Calculated properties

At the optB86b-vdW level, an isolated sheet of ordered Hf0.5Zr0.5S2 in C2/m (2L) shows an electron affinity of 5.5 eV.
According to revPBE+D3(BJ), an AgLi2Sb(100) slab in Cmcm (4.0 Å slab) has an electron affinity of 2.6 eV.
According to PBE+D3, a SeTe5(100) slab in P2 (17.4 Å slab) has an electron affinity of 4.5 eV.
In experiments on O2Si (amorphous), the electron affinity is 0.9 eV (298 K). At the PBE0@PBE level, the (110) surface plane of orthorhombic tridymite (O2Si) in C2221 (13.1 Å slab) shows an electron affinity of 3.9 eV.
In the lab, AgBr (Fm-3m) shows an electron affinity of 3.5 eV (p-type). At the PBE level, a rock-salt AgBr(001) slab (11.7 Å slab) shows an electron affinity of 4.6 eV.
At the PBE+D3(BJ) level, a Li2N2Sn(10-11) slab in P-3m1 (10.0 Å slab) shows an electron affinity of 2.3 eV.
According to HSE06@PBE, a zircon-type LuO4P(110) slab (9.6 Å slab) has an electron affinity of 2.4 eV.
At the WC level, the (001) surface of rock-salt YN in Fm-3m (4.9 Å film) shows an electron affinity of 2.2 eV.
In experiments on S2W (R3m), the electron affinity is 3.62 eV (film, 1 layer, inverse photoemission with UPS). According to PBE+D3(BJ), an isolated sheet of S2W in P63/mmc (1-layer slab) has an electron affinity of 3.7 eV.
At the PBE+D3(BJ) level, the (110) surface of CsKS in F-43m (10.9 Å film) shows an electron affinity of 1.4 eV.
At the PBE+D3(BJ) level, a thortveitite-type As2Mg2O7(110) slab in C2/m (10.3 Å slab) (remark: doubtful: the cells may differ in a second way, such as a distortion that only some of them made, so their differences needn't come from the stated change) shows an electron affinity of 4.7 eV.
In the lab, O2Sn (P42/mnm) shows an electron affinity of 4.8 eV. According to PBE, a rutile O2Sn(100) slab (9.7 Å slab) has an electron affinity of 6.5 eV.
At the LDA level, a sheet of AsSbSeTe2 in R3m (2 layers) shows an electron affinity of 4.5 eV.
At the PBE+D3 level, Sb_{P} in a sheet of P (biaxial strain ε∥ = +0.8%, Sb doping level 12.5%) (remark: doubtful) shows an electron affinity of 3.8 eV.
At the SCAN level, a sheet of Sn2AsBr in Pmn21 (2 layers) shows an electron affinity of 4.8 eV.
Experimentally, MoO3 (Pnma) has an electron affinity of 6.4 eV. According to RPBE, a sheet of α-MoO3 in Pnma (1 layer) has an electron affinity of 6.7 eV.